FeVO₃ (space group Pnma) by DFT-r2SCAN → calculated Eg (direct) 0.33 eV
MoTeSe (space group P3m1) by DFT-HSE06 → calculated Eg (direct) 0.46 eV
half-Heusler ZrNiGe (space group F-43m) by DFT-PBE → calculated Eg (direct) 1.03 eV
K2CuAuO2 (space group Imm2) by HSE06+D3 → calculated Eg (direct) 2.88 eV, theoretical density 5.20 g cm⁻³, ΔE vs. competing phases 33 meV atom⁻¹
Ag₂BaGeSe₄ (space group I222) by DFT-HSE06 → calculated Eg (direct) 0.92 eV; vs expt.: band gap = 1.57 eV (298 K, diffuse reflectance)
Tl₂NiMnCl₆ (space group P4/mmm) by PBE+U → calculated Eg (direct) 2.56 eV
KCo2(PO4)2 (space group R-3) by DFT-r2SCAN → calculated Eg (direct) 0.73 eV
CdV2O4 (space group I41/a) by r2SCAN+U → calculated Eg (direct) 1.43 eV